Benchmark for MnV2TeO7 (P-1)

Volume: calculated: DFT (r2SCAN) 12.96 Å³/atom; r2SCAN+U 13.13 Å³/atom | measured: 13.02 Å³/atom (295 K, diffraction)